DFT results

AsBa₃Br₂Cl (#123) by PET-OMat-S (machine-learned potential) => second-order elastic constant C44 10.16 GPa, VRH Poisson's ratio 0.246, polycrystalline longitudinal sound velocity 3.434 km/s, transverse acoustic velocity vT in polycrystalline form 1.993 km/s, elastic Debye temperature θD 190.5 K
B₂O₆PtSr (#148), under biaxial strain of -2.4% in the (0001) plane by PBEsol => volume per atom 11.3 Å³/atom
RuIrNi4Al2C (P4/mmm), +1.2% uniaxial strain along [110] by r2SCAN => volume per atom 11.7 Å³/atom
CIn₂S (#122), +1.5% uniaxial strain parallel to [110] by HSE06 => length of lattice vector a 5.591 Å, cell parameter along the c axis 10.61 Å, mass density 5.482 g/cm³, mean NN distance 2.284 Å, shortest In–neighbor distance in the first coordination shell 2.171 Å, maximum first-shell bond length around indium 2.175 Å
TiMoSi6C8 (R3m), at 15 GPa by r2SCAN => length of lattice vector a 3.045 Å, cell parameter along the c axis 61.75 Å, mass density 4.102 g/cm³, mean NN distance 1.868 Å, shortest Ti–neighbor distance in the first coordination shell 1.944 Å, maximum first-shell bond length around titanium 2.055 Å
M-Nb2O5 (I4/mmm) by r2SCAN => volume per atom 14.2 Å³/atom [measured: volume 14.29 Å³/atom (diffraction)]
C14 Cr₂Ti by r²SCAN+rVV10 => volume per atom 13.2 Å³/atom [measured: volume 14.05 Å³/atom (diffraction)]
La2NiO4 (I4/mmm), -1% biaxial strain in the (001) plane by PBEsol (remark: doubtful) => volume per atom 12.8 Å³/atom [measured: unstrained La2NiO4 (I4/mmm): volume 13.61 Å³/atom (diffraction)]
Pt₂S₂Se₄Sn (#156), +0.75% uniaxial strain parallel to [0001] by r²SCAN+D3(BJ) => length of lattice vector a 3.697 Å, cell parameter along the c axis 16.69 Å, mass density 7.471 g/cm³, mean NN distance 2.525 Å, shortest S–neighbor distance in the first coordination shell 2.432 Å, maximum first-shell bond length around sulfur 2.589 Å
Al₄As₃Ga₂N₃ (#156) by HSE06 => calculated bandgap energy 0.00 eV
brownmillerite-type In₂O₅Sr₂, +1.6% equibiaxial strain in (100), other strain components zero by r2SCAN => mean NN distance 2.189 Å, shortest In–neighbor distance in the first coordination shell 2.042 Å, maximum first-shell bond length around indium 2.272 Å
Mo₃N₆V₂Zr (#156) by r2SCAN => volume per atom 9.9 Å³/atom
PbS (Amm2) by HSE06 => calculated lowest direct bandgap 0.833 eV, median energy of optical transitions 3.723 eV [measured: PbS (rocksalt, Fm-3m): smallest direct gap 0.41 eV (300 K, direct)]
BaO₃Pd (#186), at the lattice parameters of CaPdO₃ by TASK (remark: doubtful) => hole effective mass (harmonic mean over directions) 3.343 m₀
Co₃CuInSn (#156) by PBEsol => mass density 9.897 g/cm³, mean NN distance 2.541 Å, length of lattice vector a 4.207 Å, cell parameter along the c axis 5.188 Å, mean bond length between the Sn site and its 14 nearest neighbours 2.770 Å
Ni₄PtRu (#12) by PBEsol => ΔEf 0.04 eV/atom